DFT results

Fe (Im-3m) / DFT-LDA / density of states within about 0.2 eV of the Fermi energy 1.030 states/eV per atom / average electron speed at the Fermi level 4.196 10⁵ m/s / spin polarization near the Fermi level 31.37 % / largest on-site spin moment 1.946 μ_B [lab value: ordered moment = 2.22 μB (bcc, for Fe, polarised neutron diffraction)]
Cu3TeS3Cl (R3m), +1% biaxial strain in the (0001) plane / PET-OMAD-S (machine-learned potential) / mean atomic volume 20 Å3/atom [lab value: unstrained Cu3TeS3Cl (R3m): volume = 20.34 Å³/atom (293 K, diffraction)]
Pb2HfZrO6 (P4/mmm) / HSE06@PBE / computed Eg 3.5 eV
Hf2ZrCN2 (I4mm) / DFT (PBEsol) / mean atomic volume 12 Å3/atom
Cd3ZnSe2Te2 (Cm), -3% uniaxial strain along [001], other dimensions held / DFT (r2SCAN) / average electron effective mass 0.10 mₑ
EuZn2CSe (P3m1), -3% biaxial strain in the (0001) plane / DFT (PBE) / largest on-site spin moment 6.564 μ_B / total energy per atom referenced to zero strain 14.85 meV atom⁻¹ / mean in-plane stress σ∥ (positive = tensile) -4.508 GPa
InAg3O2 (Cmce) / DFT (PBEsol) / mean atomic volume 19 Å3/atom
HfV3O8 (P-4m2) / CHGNet 0.3.0 (machine-learned potential) / softest optical mode frequency at q = 0 (negative if unstable) -162.5 cm-1